Tl4SnTe3 (I4/mcm): calculated and measured properties

Density: calculated: r2SCAN+rVV10 8.63 g/cm³; DFT-PBE 8.2 g/cm³; DFT-r2SCAN 8.35 g/cm³ | experiment: 8.65 g/cm³ (tetragonal, calculated from lattice parameters, X-ray density)
Debye temperature: calculated: r2SCAN+rVV10 152 K | experiment: 118 K (polycrystal)
Volume: calculated: DFT-r2SCAN 32.78 Å³/atom; r2SCAN+rVV10 31.73 Å³/atom; DFT-PBE 33.4 Å³/atom | experiment: 31.84 Å³/atom (diffraction)